Computed values

When ordered SnS0.75Te0.25 (space group Cmmm, orthorhombic) is calculated with SG4, the volume per atom is 25.1 Å3/atom.
We ran rVV10 on MnPt2Al (space group Cmmm, orthorhombic) (ε_biax = +1% in the (010) plane) (remark: not the ground state) and found that its volume per atom is 15.2 Å3/atom.
We ran GGA-PBEsol on Ta2B (space group I4/mcm) and found that its volume per atom is 13.4 Å3/atom. In the lab, it shows a volume of 13.56 Å³/atom (diffraction).
When YPdAl5 (space group P4/mmm, tetragonal) is calculated with r²SCAN, the volume per atom is 18.2 Å3/atom.
We ran PET-OMat-S (machine-learned potential) on Cs2PdO2 (space group Immm, orthorhombic) and found that its volume per atom is 21.1 Å3/atom.
When Pb2CoSbO6 (space group Fm-3m, cubic) is calculated with GGA-PBEsol (remark: doubtful: the cells may be in different spin or electronic states, so their differences needn't come from the stated change), the volume per atom is 12.4 Å3/atom.
When CrPt6Mn (space group P4/mmm, tetragonal) is calculated with PET-OMat-S (machine-learned potential), the volume per atom is 15.0 Å3/atom.
We ran GGA-PBEsol on Si2CSn (space group Pmm2, orthorhombic) (at 4.5 GPa) and found that its volume per atom is 15.8 Å3/atom.
We ran r²SCAN on Gd2Pd6In (space group P-3m1, trigonal) and found that its volume per atom is 19.0 Å3/atom.
We ran MACE-MPA-0 (machine-learned potential) on Nb2C (space group P-3m1) (+1% biaxial strain in the (11-20) plane) and found that its volume per atom is 14.2 Å3/atom.
When ordered Mg0.5Cd0.5Pd2Ga (space group P4/mmm, tetragonal) is calculated with r2SCAN+rVV10, the volume per atom is 15.1 Å3/atom.
We ran r²SCAN on ZnCdMnNbO6 (space group P1, triclinic) (collinear AFM, moments changing sign from one (001) plane to the next) and found that its volume per atom is 11.3 Å3/atom.
When ordered Hg0.5Zn0.5Te (space group P3m1, trigonal) is calculated with r²SCAN, the volume per atom is 32.0 Å3/atom.
When C4H5BrN2O (space group P-1, triclinic) (at 1 GPa) is calculated with r2SCAN+D3(BJ), the volume per atom is 10.1 Å3/atom. Experiment gives C4H5BrN2O (P-1) at ambient pressure a volume of 11.53 Å³/atom (293 K, diffraction).
We ran PET-OMAD-S (machine-learned potential) on MoPt2 (space group Immm, orthorhombic) (at 4 GPa) and found that its volume per atom is 14.7 Å3/atom. As measured, MoPt2 (Immm) at ambient pressure has a volume of 15.06 Å³/atom (diffraction).
We ran GGA-PBEsol on V7Cr6 (space group R-3m, rhombohedral) and found that its volume per atom is 12.5 Å3/atom.
We ran PET-OMAD-S (machine-learned potential) on ordered Hg0.5Zn0.5Se (space group P1, triclinic) (Cm atomic arrangement with 58% mixed pairs) and found that its volume per atom is 25.3 Å3/atom.
When Fr3CsBrCl3 (space group Amm2) is calculated with r2SCAN+rVV10, the volume per atom is 44.9 Å3/atom.
When NbMo3Se7Te (space group P3m1, trigonal) (ε_biax = +1% in the (0001) plane) is calculated with GFN1-xTB (tight binding), the volume per atom is 19.6 Å3/atom.
When ordered Hg0.6Zn0.4S0.4Te0.6 (space group Imm2, orthorhombic) is calculated with BEEF-vdW, the volume per atom is 30.4 Å3/atom.
When ordered In0.75Ga0.25Te0.5Se0.5 (space group R3m, rhombohedral) (ε_biax = -2.4% in the (0001) plane) is calculated with HSE06+D3, the volume per atom is 30.8 Å3/atom.
When MnNiZn6 (space group I4/mmm, tetragonal) is calculated with GGA-PBEsol, the volume per atom is 12.8 Å3/atom.
We ran PET-OMat-S+D3(BJ) (machine-learned potential) on C10H10Cl2CdN6O2 (space group P-1) (at 2 GPa) and found that its volume per atom is 9.8 Å3/atom.
We ran r²SCAN on Hf2ScN (space group P63/mmc, hexagonal) and found that its volume per atom is 17.6 Å3/atom.
We ran GGA-PBEsol on Mn3NbCd8 (space group P3m1, trigonal) (at 10 GPa) and found that its volume per atom is 17.3 Å3/atom.
When Pb7STe6 (space group C2/m) (+1% biaxial strain in the (001) plane) is calculated with r²SCAN, the volume per atom is 34.1 Å3/atom.
We ran r2SCAN+D3(BJ) on SrB6 (space group Pm-3m, cubic) and found that its volume per atom is 10.4 Å3/atom.
When orthorhombic SrMoO3 (ε_biax = +1.6% in the (001) plane) is calculated with GGA-PBEsol, the volume per atom is 12.5 Å3/atom.
We ran HSE on Al3NO7 (space group R3m, rhombohedral) and found that its volume per atom is 10.3 Å3/atom.
When MnAl6Ge2 (space group P-62m) is calculated with OFR2, the volume per atom is 15.7 Å3/atom.
We ran r²SCAN on Al2GeO2 (space group I4/mmm, tetragonal) and found that its volume per atom is 13.4 Å3/atom.
We ran r²SCAN on CrNi3S4 (space group P-43m) and found that its volume per atom is 17.3 Å3/atom.